{"compound": "SiSe2", "space_group": "No. 205", "method": "r2SCAN meta-GGA", "calculated bandgap energy [eV]": 0.0, "observed": "SiSe2 (phase not stated): band gap = 2.4 eV"}
{"compound": "Ti3HfIn2", "space_group": "No. 123", "method": "r2SCAN meta-GGA", "calculated bandgap energy [eV]": 0.0}
{"compound": "Pt3TeO2Se3", "space_group": "No. 8", "method": "DFT (PBEsol)", "calculated bandgap energy [eV]": 0.3}
{"compound": "RbAgSe", "space_group": "P63/mmc", "method": "MN15", "calculated bandgap energy [eV]": 2.3}
{"compound": "zinc-blende AlN", "system": "+2% (001) biaxial strain, out-of-plane dimension fixed", "method": "evGW0@r2SCAN", "calculated bandgap energy [eV]": 5.1, "observed": "unstrained AlN (zinc blende, F-43m): band gap = 5.34 eV (indirect)"}
{"compound": "GaAl3P3Sb", "space_group": "Pmm2", "method": "DD-RSH-CAM", "calculated bandgap energy [eV]": 1.4}
{"compound": "Cs2Cd2SSe2", "space_group": "No. 12", "method": "GW (G0W0@r2SCAN)", "calculated bandgap energy [eV]": 2.7}
{"compound": "ScNbO4", "space_group": "No. 12", "system": "+2.4% isotropic strain within the (001) plane", "method": "DFT (PBEsol)", "calculated bandgap energy [eV]": 3.1, "observed": "unstrained ScNbO4 (monoclinic wolframite-type, P2/c): band gap = 4.8 eV (powder, UV-vis diffuse reflectance)"}